* CuZr (Pm-3m): PBE volume 17.5 Å³/atom
* Co2Cs2F9Rb (P6_3/mmc): PBE+U formation energy -2.64 eV/atom
* YNbO4 (P21/c), -1% biaxial strain in the (100) plane: LDA hole mass (harmonic mean over directions) 3.637 m_e, energy relative to the unstrained cell 2.460 meV/atom, mean in-plane stress, positive in tension -3.085 GPa
* InS (R3m): HSE06@PBE computed smallest direct gap 1.554 eV [experiment: InS (Pnnm): smallest direct gap = 2.44 eV (single crystal, 300 K, optical measurements)]